Simulation summary

CaMg5P4 in P-3m1, (0001) biaxial strain, ε = +1.6%
functional: r2SCAN
strain energy per atom: 4.945 meV/atom
half-trace of the in-plane stress tensor (compression negative): 2.352 GPa

BaSr2ZnSi2O8 in P-3m1, (11-20) biaxial strain, ε = -2.25%
functional: PBEsol
lowest q = 0 optical phonon frequency ν_opt (minus sign if imaginary): -54.11 cm-1
orientationally averaged electronic relative permittivity εr,∞: 3.575
n∞ (orientational average): 1.891

Ba2SrGa3 in P-1
functional: HSE06
calculated electronic band gap: 0.0 eV

LaAg2Al2 in I4/mmm
functional: r2SCAN+D3(BJ)+SOC
density of states within about 0.2 eV of the Fermi energy: 0.553 states/eV per atom

Zr4InAl in P-6m2
functional: PET-OMat-S (machine-learned potential)
mean atomic volume: 22 Å3/atom

orthorhombic Cu2GeSe3 in Imm2, (010) biaxial strain, ε = +0.5%
functional: r2SCAN
d_max from Se to its first coordination shell: 2.512 Å
lattice strain Δd/d0 of the (010) planes: -0.361 %

In3GaN4 in P-43m
functional: PBEsol
polycrystalline longitudinal elastic wave velocity vl: 5.800 km s⁻¹
polycrystalline shear wave velocity: 3.025 km s⁻¹
Debye temperature ΘD from the average sound velocity: 414.4 K

CaLaPt in Cmcm
functional: PBEsol
lowest q = 0 optical phonon frequency ν_opt (minus sign if imaginary): 38.56 cm-1

NaCl-type GaN, (110) biaxial strain, ε = +1.5%
functional: TM
mean atomic volume: 10 Å3/atom
experiment: unstrained GaN (P63mc): volume 11.52 Å³/atom (diffraction)

LiSr2AgO4 in P4/mmm, under uniaxial strain of -1.5% in the [001] direction
functional: r2SCAN
remark: without LO-TO splitting
highest phonon wavenumber at q = 0 (without LO–TO splitting): 580 cm-1

Ag5Sn in R32, (10-10) biaxial strain, ε = +1.2%
functional: PET-OMAD-S (machine-learned potential)
mean atomic volume: 18 Å3/atom

BTe in Fmm2
functional: DD-RSH-CAM
calculated smallest valence-to-conduction band gap at the same k-point: 3.234 eV